Computed values

In2S3 (space group C2/m)
functional: r2SCAN
magnetic moment per atom: 0.00 μB/atom

iron trihydroxide (Fe(OH)3) (space group Cc, monoclinic)
functional: r2SCAN
maximum on-site magnetic moment: 3.90 μB
saturation magnetisation μ_0M_s: 0.00 T
energy advantage of parallel spin alignment over the best alternative arrangement: -212 meV per magnetic atom

MgAuGa (space group Pnma)
functional: r2SCAN
mean atomic volume: 18.0 Å³/atom
expt.: MgAuGa (P-62m): volume 17.62 Å³/atom (296 K, diffraction)

MnZnS2 (space group Pna21, orthorhombic)
functional: r2SCAN+rVV10
theoretical VBM–CBM gap: 2.78 eV

Be2PN3 (space group Cc, monoclinic)
functional: PBE
theoretical E_g (direct): 3.62 eV

sodium yttrium tetrafluoride (NaYF4) (space group I41/amd, tetragonal)
functional: r2SCAN
formation energy from the elements: -3.99 eV per atom
expt.: NaYF4 (alloy, P-6): formation enthalpy -2311 kJ/mol (298 K, oxide melt solution calorimetry)

GaScI6 (space group R3, rhombohedral)
functional: HSE06
theoretical VBM–CBM gap: 2.08 eV

tetragonal lanthanum fluoroselenide
functional: HSE06
magnetic moment per atom: 0.00 μB/atom

MnSrSi2O6 (space group C2, monoclinic)
functional: r2SCAN+U
magnetic moment per atom: 0.00 μB/atom

Zr2SbN2 (space group I4/mmm, tetragonal)
functional: r2SCAN+rVV10
mean atomic volume: 17.7 Å³/atom

bismuth nickel oxide (BiNiO3) (space group P-1, triclinic)
functional: r2SCAN+U
magnetic moment per atom: 0.00 μB/atom

VKCl3 (space group P63/mmc, hexagonal)
functional: PBE+U
magnetic moment per atom: 0.00 μB/atom